DFT results

| Crystal | Space group | Case | Method | Volume [Å³ per atom] | expt. |
|---|---|---|---|---|---|
| SnTiTe4 | P2/m | - | r2SCAN+rVV10 | 30.5 | - |
| MgO6PbTaY | No. 216 | - | SevenNet-l3i5 (machine-learned potential) | 12.8 | - |
| AgCs2CuTe2 | No. 187 | - | DFT (PBEsol) | 34.4 | - |
| S2Se2SnW | No. 164 | - | rev-vdW-DF2 | 21.7 | - |
| C6H4FNO2 | No. 2 | at a pressure of 1.5 GPa | rVV10 | 9.3 | - |
| InKP2S7 | No. 5 | at a pressure of 2 GPa | DFT-LDA | 21.8 | InKP2S7 (C2) at ambient pressure: volume 24.74 Å³/atom (diffraction) |
| HP1-silicon disulfide | - | - | r2SCAN+D3(BJ) | 22.7 | SiS2 (I-42d): volume 21.34 Å³/atom (diffraction) |
| CuGaHg2S4 | No. 121 | - | r2SCAN meta-GGA | 22.1 | - |
| Cr6SiW | No. 200 | - | BEEF-vdW | 12.4 | - |
| Hf2S5TeV | No. 156 | - | r2SCAN+rVV10 | 21.9 | - |
| ordered In0.25Sc0.75N | No. 160 | +1.2% equibiaxial strain in (0001) | SevenNet-l3i5 (machine-learned potential) | 15.2 | - |
| Pd8Ag | I4/mmm | +2.4% biaxial strain in the (001) plane | DFT (PBEsol) | 14.9 | - |
| Al6Mg2N | No. 225 | - | rMS-RPBEl | 16.4 | - |
| AgAlY | No. 189 | - | DFT (PBEsol) | 20.7 | - |
| Bi3Sb2ScTe9 | No. 156 | - | rev-vdW-DF2 | 33.3 | - |
| AuPb | P63/mmc | - | HISS+SOC | 24.8 | - |
| ordered Cd0.4Hg0.6S | No. 160 | uniaxial [1-100] strain of -1.2% | DFT (PBEsol) | 25.2 | - |
| Ti4CoCu | P4/mmm | - | DFT (PBEsol) | 14.3 | - |
| ScAl2 | P6/mmm | - | DFT-LDA | 17.4 | - |
| YAu3B2 | P6/mmm | - | DFT (PBEsol) | 15.1 | - |
| C15 Co2Zr | - | +0.5% equibiaxial strain in (001) | r2SCAN-L | 13.5 | unstrained Co2Zr (Fd-3m): volume 13.89 Å³/atom (diffraction) |
| La2Ag3Al4Ge | P-4m2 | - | r2SCAN meta-GGA | 21.1 | - |
| NbWCN | P3m1 | - | SevenNet-0 (machine-learned potential) | 11.1 | - |
| Al4BGaP6 | No. 156 | - | r2SCAN meta-GGA | 19.0 | - |
| TaNb3B4 | Pm-3m | -1.6% uniaxial strain along [110] | DFT (PBEsol) | 11.9 | - |
| CdCl6InTi | No. 149 | - | DFT (PBEsol) | 27.3 | - |
| CaMoZr2 | No. 123 | - | revTPSS | 24.5 | - |
| O8P2RbTa | No. 12 | uniaxial [001] strain of +1% | r2SCAN meta-GGA | 15.9 | - |
| tetragonal dimolybdenum boride | No. 140 | uniaxial [001] strain of +1% | PET-OMAD-S (machine-learned potential) | 12.0 | unstrained Mo2B (I4/mcm): volume 12.15 Å³/atom (diffraction) |
| ordered Ba1.5Sr0.5PbO4 | No. 38 | - | MACE-MPA-0 (machine-learned potential) | 18.0 | - |
| Cu3P (copper(I) phosphide) | No. 221 | - | HISS | 21.2 | Cu3P (P63cm): volume 12.48 Å³/atom (diffraction) |
| ordered AgBS0.5Se1.5 | No. 1 | P1 atomic arrangement with 50% mixed pairs | PET-OMat-S (machine-learned potential) | 18.6 | - |